| compound | space group | system | theory | result | expt. |
|---|---|---|---|---|---|
| NaScTi2O6 | Pmn21 | - | HSE06 | cell volume per atom 10.3 Å3/atom | - |
| tetragonal BaIn$_4$I$_6$ | I4/mmm, no. 139 | - | r2SCAN+rVV10 | dn_avg/dP 81.98 10⁻³ per GPa; largest stress-optical coefficient 114.2 per TPa; maximum acousto-optical figure of merit n⁶p²/(ρv³) for longitudinal sound waves 207.99 10⁻¹⁵ s³/kg; largest Brillouin scattering figure of merit n⁷p²/ρv 2047.4 10⁻⁹ m² s/kg | - |
| rhombohedral potassium iodate | - | - | HSE06, of the electrons alone, at long wavelengths | birefringence 0.122; index of refraction 1.741 | KIO3 (P1): refractive index = 1.6967 (single crystal, at 589.3 nm, least principal value) |
| cubic Li$_2$TbGa | Fm-3m, no. 225 | - | r²SCAN | cell volume per atom 17.9 Å3/atom | - |
| orthorhombic KBaScF$_6$ | Imm2, no. 44 | - | r²SCAN | formation energy -3.90 eV per atom | - |
| tetragonal Mg$_3$ZrHg$_5$ | I4mm, no. 107 | - | PBEsol, Reuss's bound at 300 K | PBEsol Reuss bulk modulus K$_R$ at room temperature 59.9 GPa | - |
| monoclinic SrGeP$_2$Se$_6$ | P2$_1$, no. 4 | - | r2SCAN+rVV10 | static dielectric constant 12.0 | - |
| tetragonal CsPd$_5$AuI$_2$ | P4/mmm, no. 123 | - | r²SCAN | formation energy -0.27 eV per atom | - |
| orthorhombic LuYSc$_2$O$_6$ | Pmn2$_1$, no. 31 | temperature: 300 | r²SCAN | largest eigenvalue of κ$_{lat}$ (r2SCAN, phonon BTE, T = 300 K) 2.61 W/m·K; worst-direction phonon thermal conductivity k$_{ph}$ at room temperature (Boltzmann transport, r2SCAN) 2.41 W/m·K; κ$_L$,max/κ$_L$,min at room temperature (r2SCAN, BTE) 1.08; isotropic average of the lattice thermal conductivity tensor at room temperature without isotopic disorder (phonon Boltzmann equation, r2SCAN meta-GGA) 2.49 W/m·K; average frequency-normalised phonon broadening at room temperature at the r2SCAN level 4.3 %; ratio of coherence conductivity κ$_c$ to total lattice thermal conductivity κ$_L$ at room temperature (BTE with the r2SCAN functional) 24 % | - |
| tetragonal SrNd$_3$ON$_3$ | P4/mmm, no. 123 | temperature: 600, doping: 20 | a constant relaxation time in r2SCAN with spin-orbit coupling | n-type Seebeck coefficient S (CRTA, n = 10²⁰ cm⁻³, T = 600 K) -97 uV/K; CRTA Seebeck coefficient α at a p-type carrier density of 10²⁰ cm⁻³ and 600 K 236 uV/K | - |
| trigonal K$_3$Au$_2$C$_6$ | P-3m1, no. 164 | - | r2SCAN+rVV10 | formation energy -0.09 eV per atom | - |
| orthorhombic HfPtZn | Cmcm, no. 63 | - | PBEsol with the coupling to phonons | electronic specific heat coefficient γ 5.34 mJ/(mol K²) | - |